At the r2SCAN+D4 level, ZrGeTe4 (No. 36) shows a barrier height for layer gliding of 4.91 meV/Å^2.
At the r²SCAN level, MgSc3N (No. 221) shows a net spin moment of 0.00 μB per atom.
According to HSE, SnCdCuAgSe4 (No. 82) has a theoretical minimum direct band gap of 0.80 eV, a bandgap calculated with spin–orbit coupling (SOC) of 0.74 eV and a signed distance to the hull of all other phases (positive above) of -4 meV/atom.
According to r2SCAN+rVV10, the (110) surface of TiSi2O6 (C2/c) has an E_vac − E_VBM of 7.78 eV.
According to r²SCAN, Fe9CeSi4 (No. 140) has a net spin moment of 1.44 μB per atom. When it is measured, the saturation moment per atom is 0.4071 μB (tetragonal, ordered NaZn13-derived, 10 K, SQUID magnetometry at 7 T).
At the r²SCAN level, YHf4N6 (C2/m) shows an atomic volume of 13.0 Å3/atom.
At the HSE level, zinc-blende GaP (F-43m) shows a theoretical band-gap energy of 2.28 eV. In experiments on it, the band gap is 2.26 eV (approximate).
According to HSE, SnGa4Sb2Te (No. 82) has a theoretical minimum direct band gap of 0.58 eV, a density of 5.41 g/cc and a signed distance to the hull of all other phases (positive above) of 23 meV/atom.